DFT results

[DFT (PBEsol)] TiWIrCu (P4mm) (remark: doubtful: the cell is unstable against strain in DFT): C11 = 194.4 GPa, C12 = 291.5 GPa, C13 = 202.7 GPa, C33 = 315.2 GPa, C44 = 131.9 GPa
[SevenNet-0 (machine-learned potential)] InMgBi (P4/nmm): C11 = 26.09 GPa, C12 = 21.42 GPa, C13 = 18.03 GPa, C33 = 26.07 GPa, C44 = 0.09 GPa
[rev-vdW-DF2] graphite (C) (P63/mmc), -1% biaxial strain in the (0001) plane: C11 = 1143 GPa, C12 = 226.1 GPa, C13 = 2.12 GPa, C33 = 44.07 GPa, C44 = -0.93 GPa, strain energy = 7.574 meV per atom; vs lab value: unstrained C (P63/mmc): C12 139 GPa (single crystal, 300 K); unstrained C (graphite, P63/mmc): C11 1060 GPa (single crystal, 293 K), C13 15 GPa (298 K, highly ordered pyrolytic graphite, in air), C33 36.5 GPa (velocity of sound), C44 4 GPa (velocity of sound)
[DFT (PBEsol)] CaC2-I, at a pressure of 15 GPa: C11 = 183.5 GPa, C12 = 106.8 GPa, C13 = 26.31 GPa, C33 = 423.6 GPa, C44 = -4.80 GPa
[DFT (PBEsol)] TiGa (Pm-3m) (remark: doubtful: the cell is unstable against strain in DFT): C11 = 30.55 GPa, C12 = 167.2 GPa, C44 = 37.79 GPa
[DFT (PBEsol)] MgZnSe2 (R-3m), (0001)-plane biaxial strain: +2%: C11 = 89.99 GPa, C12 = 64.12 GPa, C13 = 38.57 GPa, C33 = 121.1 GPa, C44 = 16.32 GPa
[DFT (LDA)] NbRu2Ta (Fm-3m) (remark: doubtful: the cell is unstable against strain in DFT): C11 = 159.6 GPa, C12 = 334.0 GPa, C44 = 79.72 GPa
[DFT (PBEsol)] TlScSe2 (I4/mcm) (remark: doubtful: the cell is unstable against strain in DFT): C11 = 43.64 GPa, C12 = 13.25 GPa, C13 = 18.02 GPa, C33 = 89.69 GPa, C44 = -30.65 GPa
[DFT (PBEsol)] CaSn2Sb2 (P-3m1) (remark: doubtful: the cell is unstable against strain in DFT): C11 = 49.21 GPa, C12 = 72.43 GPa, C13 = 15.04 GPa, C33 = 64.84 GPa, C44 = 11.95 GPa
[MACE-MPA-0 (machine-learned potential)] CdPbO3 (R-3c) (remark: doubtful: the cell is unstable against strain in DFT): C11 = 39.54 GPa, C12 = 229.4 GPa, C13 = 56.41 GPa, C33 = 85.96 GPa, C44 = 11.21 GPa
[PET-OMat-S (machine-learned potential)] SrSn2P2 (P-3m1) (remark: doubtful: the cell is unstable against strain in DFT): C11 = 50.63 GPa, C12 = 60.88 GPa, C13 = 16.49 GPa, C33 = 70.02 GPa, C44 = 17.64 GPa
[DFT (PBEsol)] Al2Sn (Fm-3m) (remark: doubtful: the cell is unstable against strain in DFT): C11 = 34.02 GPa, C12 = 57.20 GPa, C44 = -11.13 GPa